[r²SCAN] MnCoSe2 (space group I-42d): magnetization M = 0.50 μB per atom
[GGA-PBE] HfCs2O3 (space group Cmcm): calculated density = 6.13 g/cm^3, energy relative to competing phases = -67 meV atom⁻¹, cohesive energy = 5.32 eV/atom
[r²SCAN] Be5ZnN4 (space group P3m1): calculated density = 3.70 g/cm^3, energy relative to competing phases = 56 meV atom⁻¹, cohesive energy = 4.93 eV/atom
[r2SCAN+rVV10] KSi2N3 (space group Cmc21): average volume per atom = 11.1 Å^3/atom
[r²SCAN] Pt2FeY (space group P63/mmc): formation energy per atom = -0.82 eV/atom
[r²SCAN] Sn3Ir2RuZr3 (space group I-4m2): average volume per atom = 21.4 Å^3/atom
[HSE] BaSr4O5 (space group I4/mmm): calculated energy gap = 3.61 eV
[HSE06+D3] LiNbS2 (space group P63/mmc): calculated energy gap = 1.12 eV
[HSEsol] PtRb2Cl5 (space group P4/mmm): highest magnetic moment on any atom = 0.26 μB, magnetic polarization J = 0.02 T
[HSE06+D3] AuNa2O2 (space group Ibam): calculated density = 5.96 g/cm^3
[HSE] SrBaSbI (space group R3m): calculated energy gap = 1.70 eV
[r2SCAN+U] Sc3Co2F15 (space group Amm2): highest magnetic moment on any atom = 3.15 μB, magnetic polarization J = 0.00 T, energy change from FM to the most stable non-FM ordering = -95 meV per magnetic atom
[r²SCAN] RhSbTe (space group P213): calculated density = 8.73 g/cm^3, energy relative to competing phases = -68 meV atom⁻¹, cohesive energy = 3.97 eV/atom [expt.: RhSbTe (pyrite type): density 8.96 g/cm³ (298 K, X-ray density)]
[r²SCAN] rock salt baria: calculated density = 5.98 g/cm^3, energy relative to competing phases = -511 meV atom⁻¹, cohesive energy = 5.20 eV/atom [expt.: density 5.992 g/cm³ (rock salt, 298 K, X-ray density), cohesive energy 235 kcal/mol (rock salt)]
[GGA-PBE] TaMnO4 (space group Pc): average volume per atom = 11.2 Å^3/atom
[r2SCAN+rVV10] MnVO3(SO4) (space group P21): formation energy per atom = -1.96 eV/atom
[r²SCAN] RuGdCaH6 (space group F-43m): shear modulus of elasticity = 41 GPa, E-modulus = 104 GPa
[r2SCAN+rVV10] MnOCl (space group Pmmn) (remark: the magnetic order is undecided): highest magnetic moment on any atom = 3.36 μB, magnetic polarization J = 0.97 T, magnitude of the spin polarisation P at the Fermi energy = 100 %, energy change from FM to the most stable non-FM ordering = 4 meV per magnetic atom
[r2SCAN+rVV10] FeRbCl3 (space group Amm2): average volume per atom = 24.4 Å^3/atom
[r²SCAN] Mn2NaAsS (space group Amm2): highest magnetic moment on any atom = 3.88 μB, magnetic polarization J = 0.00 T, energy change from FM to the most stable non-FM ordering = -509 meV per magnetic atom
[r2SCAN+D4] P2O2Cl8 (space group P-1): average volume per atom = 26.2 Å^3/atom
[r2SCAN+U] brannerite-type Ti2UO6 (remark: the magnetic order is undecided): highest magnetic moment on any atom = 1.68 μB, magnetic polarization J = 0.21 T, energy change from FM to the most stable non-FM ordering = 0.0 meV per magnetic atom
[r²SCAN] cubic antiperovskite copper palladium nitride: magnetization M = 0.00 μB per atom
[HSE] ZnNaAs (space group P-6m2): calculated direct band gap = 1.07 eV
[r²SCAN] Y2CsF7 (space group Cmmm): average volume per atom = 16.4 Å^3/atom
[r²SCAN] PdCoLiF6 (space group P-31c): energy relative to competing phases = -17 meV atom⁻¹
[r²SCAN] Cd2AgF6 (space group C2/m): formation energy per atom = -2.09 eV/atom
[r2SCAN+D4] C4H2O2SCl2 (space group C2/c): magnetization M = 0.00 μB per atom
[GGA-PBE] sodium trithiophosphate (Na3POS3) (space group Cmc21): average volume per atom = 21.1 Å^3/atom [expt.: volume 20.36 Å³/atom (diffraction)]
[r²SCAN] Li2SiAs2 (space group Fdd2): formation energy per atom = -0.54 eV/atom
[r²SCAN] ReMn3N4 (space group P-43m) (remark: the magnetic order is undecided): highest magnetic moment on any atom = 3.52 μB, magnetic polarization J = 0.00 T, magnitude of the spin polarisation P at the Fermi energy = 0.0 %
[the RPA on formation and cohesion (on PBEsol's orbitals)] Ir3LaB2 (space group P6/mmm): RPA-calculated E_form = -0.63 eV/atom